alpha-Co (P63/mmc) by HSEsol -> volume 10 Å³/atom; vs experiment: volume 11.08 Å³/atom (diffraction)
cubic KF (Fm-3m) by PBE0 -> energy of formation -2.8 eV/atom; vs experiment: formation enthalpy -568.6 kJ/mol (298 K)
rock-salt UO by r2SCAN+D3 -> energy of formation -2.6 eV/atom
MoB-type WB by r2SCAN+D3 -> elastic constant C33 637 GPa, elastic constant C44 251 GPa, elastic constant C66 280 GPa
A15 V3Si (Pm-3n) by PBE+D3 -> elastic constant C33 266 GPa, elastic constant C44 77.5 GPa, elastic constant C66 77.5 GPa; vs experiment: C44 80.99 GPa (A15, single crystal, 298 K)
PbFCl-type BaClF by PBE+D3 -> longitudinal speed of sound 3.94 km/s, transverse speed of sound 2.08 km/s, Debye temperature 242 K
orthorhombic BaCoF4 (Cmc21) by B3LYP -> energy of formation -3.4 eV/atom
orthorhombic K2CuNbS4 (Fddd) by r2SCAN+rVV10 -> cohesive energy 4.36 eV per atom
A15 V3Sn (Pm-3n) by vdW-DF3-opt2 -> lattice constant a 4.922 Å; vs experiment: a = 4.984 Å (A15)
tetragonal Cr5Si3 by PBE0 -> spin moment of Cr 3.20 μB, spin moment of Si 0.02 μB
tetragonal HgCl (I4/mmm) by r2SCAN+D4 -> lattice constant a 4.465 Å, lattice constant c 11.014 Å; vs experiment: a = 4.46, c = 10.91 Å (HgCl type)
monoclinic MnB4 (P21/c) by r2SCAN meta-GGA -> bulk modulus 278 GPa; vs experiment: bulk modulus 254 GPa (monoclinic, Peierls-distorted, synchrotron powder X-ray diffraction in diamond anvil cell)
alpha-SrSiO3 (C2/c) by r2SCAN meta-GGA -> lattice constant a 12.327 Å, lattice constant b 7.142 Å, lattice constant c 10.883 Å, cell angle β 111.60 degrees; vs experiment: a = 12.305, b = 7.129, c = 10.861 Å (single crystal, single-crystal diffraction, on the paper's own axes)
C15 ZrCr2 (Fd-3m) by RPBE -> isotropic shear modulus 55.9 GPa, isotropic Young's modulus 151 GPa, isotropic Poisson's ratio 0.352, elastic constant C11 239 GPa, elastic constant C12 137 GPa, elastic constant C13 137 GPa
monoclinic KSi2P3 (C2/c) by optB86b-vdW -> lattice constant a 10.165 Å, lattice constant b 10.164 Å, lattice constant c 21.013 Å, cell angle β 96.94 degrees
rutile-type MgH2 by MS2 -> energy of formation -0.3 eV/atom; vs experiment: formation enthalpy -76.1 kJ/mol
CsCl-type YRh by r2SCAN0 -> energy of formation -1.1 eV/atom; vs experiment: formation enthalpy -152 kJ/mol (298 K, high temperature calorimetry)
cubic ZnCr2O4 (Fd-3m) by PBEsol+U, on the crystal relaxed again in that, with a U of 2.8 eV on Cr (remark: the highest polar mode's) -> TO phonon at Γ 601 cm⁻¹
CeVO4 (I41/amd) by PBE+D3 -> energy of formation -3.0 eV/atom
B1 YS by BEEF-vdW -> bulk modulus 93 GPa; vs experiment: bulk modulus 96.9 GPa (single crystal, sound velocity at 30 MHz)
orthorhombic SbSBr (Pnma) by revPBE (remark: it relaxed far from the starting structure) -> theoretical band gap 1.9 eV; vs experiment: band gap 2.2 eV (single crystal, photoconductivity spectrum)
rhombohedral Tl2O (R-3m) by HSEsol -> lattice constant a 3.476 Å, lattice constant c 38.524 Å; vs experiment: a = 3.516, c = 37.84 Å (anti-CdI2 polytype, rhombohedral)
monoclinic Na7Co2O6 (C2/c) by r2SCAN+D3 -> volume 14 Å³/atom; vs experiment: volume 14.47 Å³/atom (diffraction)
monoclinic WO3 (P21/c) by r2SCAN meta-GGA -> energy of formation -2.3 eV/atom; vs experiment: formation enthalpy -842.7 kJ/mol (monoclinic, 298 K)
ordoñezite (ZnSb2O6) by r2SCAN meta-GGA -> lattice constant a 4.682 Å, lattice constant c 9.294 Å; vs experiment: a = 4.66, c = 9.24 Å (tetragonal)
orthorhombic EuCdGeSe4 (Ama2) by DFT (PBE) -> volume 28 Å³/atom
orthorhombic YNiSi3 (Cmmm) by optB86b-vdW -> volume 16 Å³/atom; vs experiment: YNiSi3 (Amm2): volume 16.59 Å³/atom (diffraction)
tetragonal USi2 (I41/amd) by PBE+D3 (remark: in its own antiferromagnetic order) -> net moment 0.0 μB/atom
orthorhombic InI (Cmcm) by PBE+D3 -> static permittivity 36; vs experiment: static permittivity 26 (orthorhombic, 298 K)
hexagonal close-packed Zn by DFT (PBE) (remark: the same as without the splitting, since it has no polar mode) -> highest phonon at Γ with LO-TO splitting 132 cm⁻¹
C15 ZrZn2 (Fd-3m) by HSE06 hybrid DFT -> spin moment of Zr 0.72 μB
A15 V3Ir (Pm-3n) by rVV10 -> volume 14 Å³/atom; vs experiment: volume 13.70 Å³/atom (diffraction)